Formula, Symmetry, Functional, Remark, Volume [Å³/atom], measured
Ni2AlP (nickel aluminum phosphide), P21/c, r2SCAN+rVV10, -, 12.1, -
CdPt2Ga, Fmmm, OFR2, -, 15.7, -
Ga2Hg3CdCu2Se8, C2, PET-OMat-S (machine-learned potential), -, 26.3, -
BaCu2HfSe4 (barium copper hafnium selenide), I222, r2SCAN meta-GGA, -, 27.2, -
ZrTaNi4Si4 (zirconium tantalum nickel silicide), Cmmm, DFT-LDA, -, 12.7, -
Co2Fe2SiGe, Pmn21, HSE06 hybrid DFT, -, 12.1, -
Cr2Ga intermetallic, I4/mmm, DFT (PBEsol), -, 12.1, -
VMn2GeN, I4/mcm, r2SCAN meta-GGA, doubtful, 12.6, -
In5ScN6, Pmm2, MACE-MPA-0 (machine-learned potential), -, 15.9, -
LaPdGa2Si, Imm2, r2SCAN+SOC, -, 19.0, -
LaLuCu2O6 (lanthanum lutetium copper oxide), R32, BEEF-vdW, -, 11.6, -
V, Fd-3m, PET-OMat-S (machine-learned potential), -, 13.9, V (Im-3m): volume = 13.78 Å³/atom (diffraction)
SnMgP2O8, C2/m, DFT (PBEsol), -, 11.5, -
Ru4FeGa5 intermetallic, P4/mmm, PET-OMat-S (machine-learned potential), -, 13.7, -
Sr4Al5Ga, Amm2, DFT (PBEsol), -, 29.0, -
KFeS3 (potassium iron sulfide), R-3m, r2SCAN meta-GGA, -, 21.4, -
Pt2AgGa2, P4/mbm, r2SCAN meta-GGA, -, 15.8, -
Cd2Mg2TeSe3, C2, MACE-MPA-0 (machine-learned potential), -, 30.2, -
Ni10AlIn5 intermetallic, Immm, MACE-MPA-0 (machine-learned potential), -, 14.0, -
Hf4Lu2C3N3, P2/m, SevenNet-l3i5 (machine-learned potential), -, 12.7, -
Ge3As2P, C2/m, r2SCAN+D3(BJ), -, 22.7, -
RhCo, P4/mmm, BEEF-vdW, -, 13.0, -
NbV3Mo2Si4 (niobium vanadium molybdenum silicide), Amm2, HISS, -, 13.6, -
Nb2Mo3, P4/mmm, DFT (PBEsol), -, 16.1, -